Computed values

formula & space group & case & measured & method & remark & result \\
\hline
NbV₂C₂(112̄0) surface & R3̄m & 10.5 Å thick & - & HSE06 & doubtful: it includes the strain energy of another functional's geometry & surface energy 3.39 J m-2 \\
Ta₈Ni(110) surface & I4/mmm & 6.7 Å thick & - & HSE06 & - & work function 4.93 eV \\
Mn₃Co & Fm3̄m & copper substitutional on manganese (CuMn) (next to 8 Mn), sublattice concentration 1/24 & - & PBEsol & doubtful & cell parameter a 5.626 Å; mean distance between the dopant and its 8 nearest neighbours 2.447 Å; per-atom volume change ΔV/V_0 0.764 % \\
LaYBi(001) surface & I4/mmm & 8.9 Å thick & - & vdW-DF-cx & doubtful: it includes the strain energy of another functional's geometry & surface energy 0.94 J m-2 \\
EuCuSb & P63/mmc & Pb substituting for Sb, 1 in 8 & - & HSE06 & doubtful & average DOS within approximately ±0.4 eV of the Fermi level 0.177 states/eV per atom \\
Ge₆SSe₃Te₂ & P1 & neutral antisite germanium on the selenium sublattice (GeSe) (site 1 of 3), 36-atom cell, chemical potentials of the pure elements & - & r2SCAN & doubtful: it includes the strain energy of another functional's geometry & defect formation energy 1.50 eV \\
Cd3SeTe2 & C222 & - & - & B3LYP & - & theoretical widest band gap in the vicinity of the Fermi level 1.450 eV; theoretical energy of the lowest unoccupied state relative to the highest occupied state 1.450 eV \\
Pt3Ni & I4/mmm & - & - & r2SCAN & - & magnetic moment 0.50 μ_B/atom \\
SrNiTeO6 & P312 & - & - & r2SCAN+rVV10 & - & harmonic mean of the directional hole effective masses 3.148 mₑ \\
Ga₂PSb & Pmc2₁ & - & - & r2SCAN & - & average volume per atom 24.2 Å3/atom \\
InGa₃As₄ & Pm3̄m & - & In0.25Ga0.75As (alloy, F-43m): band gap 1.18 eV (film, strained on GaAs, optical measurement) & r2SCAN & - & theoretical E_gap 0.00 eV \\
Pt₅AgSi & P4/mmm & arsenic substitutional on silicon (AsSi), sublattice concentration 1/4 & - & optB88-vdW & - & average DOS within approximately ±0.4 eV of the Fermi level 0.728 states/eV per atom \\
ScAsS & P4/nmm & - & - & PBEsol & - & average volume per atom 17.6 Å3/atom \\
CuPt-ordered In₂PAs & R3m & - & - & r2SCAN & - & cell parameter a 4.246 Å; length of lattice vector c 20.82 Å \\
Cs2RbMg12As9 & Cmmm & - & - & r2SCAN & - & harmonic mean of the directional hole effective masses 0.909 mₑ; ΔE_mix vs. P4/mmm CsMg₄As₃ and P4/mmm RbMg₄As₃ 0.872 meV/atom \\
CrTeSe₄ & P2/m & - & - & rev-vdW-DF2 & - & theoretical E_gap 0.00 eV \\
aluminum selenide & Cmc2₁ & - & Al2Se3 (Cc): volume 24.63 Å³/atom (diffraction) & r2SCAN+D3(BJ) & - & average volume per atom 22.8 Å3/atom \\
Cs₄Rb₂SbBi & P6̄m2 & potassium substitutional on cesium (KCs) (next to 1 Bi, 4 Cs, 3 Rb and 3 Sb), sublattice concentration 1/16 & - & HSE06 & - & theoretical widest band gap in the vicinity of the Fermi level 0.448 eV; theoretical energy of the lowest unoccupied state relative to the highest occupied state 0.448 eV \\
Cr₃PdN & R3̄m & tin substitutional on palladium (SnPd), sublattice concentration 1/7 & - & PET-OMat-S (machine-learned potential) & not the ground state & ΔE_sub 0.44 eV \\
Mg2Ga2S5 & P-3m1 & sheet, 1 layer & - & HSE06+D3 & - & m_e* 0.20 mₑ \\
NaCu₃ZrSe₂S₂ & Cmm2 & - & - & LDA & - & harmonic mean of the directional hole effective masses 0.676 mₑ \\
Sc9Hf6As2N10 & Cm & close pair & - & MACE-MPA-0 (machine-learned potential) & - & pair interaction energy E_int (negative values indicate attraction) -1.421 eV \\
Ga₂Al₂NP₃(112̄0) surface & R3m & 9.2 Å thick & - & HISS & - & electron affinity 3.80 eV \\
TaNbMo2Co10Al2 & Imm2 & - & - & AM05 & - & theoretical E_gap 0.00 eV \\
Pt₂PdCu₃ & P4/mmm & - & - & HSE06 & doubtful: it includes the strain energy of another functional's geometry & formation enthalpy -0.18 eV per atom \\
wurtzite indium antimonide & - & iridium substitutional on indium (IrIn), 25% Ir substitution & - & PBEsol & - & theoretical energy of the lowest unoccupied state relative to the highest occupied state 0.000 eV \\
Ba₂SrGa(110) surface & P4/mmm & 8.7 Å thick & - & r2SCAN & - & mean nearest-neighbour distance 3.649 Å; slab thickness between the outermost nuclei 6.073 Å; closest atom–atom distance 3.393 Å \\
bismuth trifluoride(0001) surface & P3̄c1 & 3.6 Å thick & - & HISS & - & electron affinity 4.09 eV \\
NbGeC₂ & P3m1 & - & - & MS2 & - & average DOS within approximately ±0.4 eV of the Fermi level 0.305 states/eV per atom \\
nickel diselenide & P3̄m1 & two-dimensional structure, 1 layer thick & - & PBEsol+DMFT & - & largest local d moment surviving at long times in the paramagnet 0.056 μ_B; maximum instantaneous local moment of a d shell 1.097 μ_B; quasi-particle mass in units of the bare band mass 1.096 \\
Sn₃CuAg₂ & R3̄c & - & - & PET-MAD-S 1.6 (machine-learned potential) & - & formation enthalpy 0.11 eV per atom \\
La₂Pd₆Sn(101̄0) surface & P3̄m1 & 9.9 Å thick & - & r2SCAN & - & surface energy 1.26 J m-2 \\